Formula	Symmetry	Method	Bulk modulus [GPa]	observed
Fe4ScLa	F-43m, No. 216	SevenNet-0 (machine-learned potential)	84	-
AlCo3YSi	P63/mmc, No. 194	MACE-MPA-0 (machine-learned potential)	143	-
Ni6FeMn	Pmm2, No. 25	MEAM (force field)	178	-
NaCl-type InAs	-	DFT (r2SCAN)	73	bulk modulus 40.6 GPa (rock-salt, high-pressure phase, extrapolated to zero pressure, EDXD)
Zn2CaBaGe2	P-6m2, No. 187	DFT-PBE	43	-
Sc2AuAgO4	P-6m2, No. 187	MACE-MPA-0 (machine-learned potential)	118	-
ordered Nb0.5Ta0.5	Pm-3m, No. 221	MACE-MPA-0 (machine-learned potential)	174	-
Al	-	PET-OMAD-S (machine-learned potential)	82	bulk modulus 76 GPa (fcc, 298 K, from elastic constants)
SiC	P3m1, No. 156	DFT-PBEsol	222	SiC (cubic, F-43m): bulk modulus 225 GPa
Fe3C2Ge	P63/mmc	PET-OMat-S (machine-learned potential)	176	-
chalcopyrite GaAgSe2	-	DFT (r2SCAN)	58	bulk modulus 65 GPa (chalcopyrite)
2H-GaAs	-	PET-MAD-S 1.6+D3(BJ) (machine-learned potential)	66	GaAs (F-43m): bulk modulus 76.9 GPa (extrapolated to 0 K)
AlGaO3	Pm-3m, No. 221	SevenNet-l3i5 (machine-learned potential)	186	-
In2PtLi	Fm-3m, No. 225	vdW-DF	67	-
Nb2TaHfN4	P3m1, No. 156	PET-MAD-S 1.6 (machine-learned potential)	249	-
Cu	-	DFT-PBE	139	bulk modulus 137 GPa